Calculations on AlGa$_{3}$B$_{2}$P$_{6}$ in Cm with r²SCAN yield a bulk modulus K of 105 GPa.

With PBE, we obtain for Ag substituting for Ni in ScNi2 in Fd-3m (1 in 16) a substitution energy E$_{sub}$ of 1.1 eV.

With PBEsol, we obtain for the (110) surface of AlN in F-43m (6.2 Å film) an ionization energy of 5.8 eV. Measurements on AlN (P63mc) find an ionisation energy of 9.5 eV (air-exposed epitaxial film, unchanged after sputter and anneal, synchrotron ARUPS).

Calculations on Pd2Pt2SiGe3 in Pm with LAK (remark: doubtful: it includes the strain energy of another functional's geometry) yield a ΔE$_{mix}$ vs. Pmc21 PdPtGe$_{2}$ and Pmc21 PdPtSi$_{2}$ of 8.904 meV per atom.

With MACE-MPA-0 (machine-learned potential), we obtain for ordered InGa0.5Al0.5O3 in Cm a bulk modulus K of 132 GPa.

With AM05, we obtain for a neutral C vacancy in Nb2CAs MAX phase in P63/mmc (32-atom cell) a density of electronic states g(E) within roughly 0.4 eV on either side of the Fermi level of 0.357 states/eV per atom.

Calculations on the (010) surface of PbSO3 in P21/m (10.8 Å film) with r²SCAN yield a mean nearest-neighbor separation of 1.717 Å, a slab thickness between the outermost nuclei of 10.30 Å and a separation of the closest pair of atoms of 1.489 Å.

Calculations on Ga$_{2}$TeSe in R3m with HSE06@PBE yield a calculated E$_{g}$ (direct) of 0.725 eV. When GaTe0.5Se0.5 (alloy, monoclinic, C2/m) is measured, the band gap is 1.8 eV (nanostructure, photoluminescence).